DFT results

## ordered Al0.5In0.5GaS2Se in P1, +1.6% uniaxial deformation along [010]
PBEsol results
calculated smallest direct gap: 0.719 eV

## cubic BaZrO3, under +4.5% shear between [110] and [001]
r2SCAN+D3(BJ)-ATM results
calculated smallest direct gap: 3.705 eV
lab value: unstrained BaZrO3 (cubic perovskite, Pm-3m): smallest direct gap = 4.89 eV (UV-visible transmittance)

## SrLuAgSe3 in Cmcm
B1WC results
calculated smallest direct gap: 2.508 eV

## SnS2 in Pnnm
HISS results
calculated smallest direct gap: 1.107 eV
lab value: SnS2 (CdI2 type (C6), P-3m1): smallest direct gap = 2.88 eV (direct transition, optical absorption)

## ordered YSc0.5In0.5N2 in R3m
vdW-DF3-opt1 results
calculated smallest direct gap: 1.457 eV

## ordered AlP0.5As0.5 in P21/m, lattice parameters set to Ga2PAs values
evGW0@r2SCAN results
calculated smallest direct gap: 0.933 eV

## Li3VSe2Te2 in Cmm2, lattice parameters set to Li3NbSe2Te2 values
LDA results
calculated smallest direct gap: 1.291 eV

## CuPS3 in P42/mnm
DD-RSH-CAM results
calculated smallest direct gap: 2.959 eV
lab value: band gap = 2.2 eV (298 K, UV-vis diffuse reflectance)

## NaBiSe2 in R-3m
rSCAN results
calculated smallest direct gap: 1.618 eV

## MgCd2S2Se in I-4m2
PBEsol results
calculated smallest direct gap: 1.311 eV

## CuAlSe2 in Pm, external pressure of 0.5 GPa
DD-r2SCANH results
calculated smallest direct gap: 2.307 eV
lab value: CuAlSe2 (chalcopyrite, I-42d) at ambient pressure: band gap = 2.67 eV

## Zn3InGaO6 in R3m
HSE06 results
calculated smallest direct gap: 2.800 eV

## Li2LaAlO4 in I-42m, +2.4% biaxial strain in the (110) plane, other dimensions held
PBEsol results
calculated smallest direct gap: 4.635 eV

## LiZrPtGa in F-43m, (001) plane strained biaxially by +3%
LAK results
calculated smallest direct gap: 1.920 eV

## MgZn3O4 in P-43m, -3% uniaxial strain along [001]
HSE06 results
calculated smallest direct gap: 2.988 eV
lab value: MgZn3O4 (alloy, P63mc): band gap = 3.83 eV (film, optical absorption)

## beta-GaS in P63/mmc, under +2.4% shear between [1-100] and [0001]
evGW0@r2SCAN results
calculated smallest direct gap: 3.369 eV
lab value: unstrained GaS (P63/mmc): smallest direct gap = 2.8 eV (298 K, approximate one-photon absorption edge)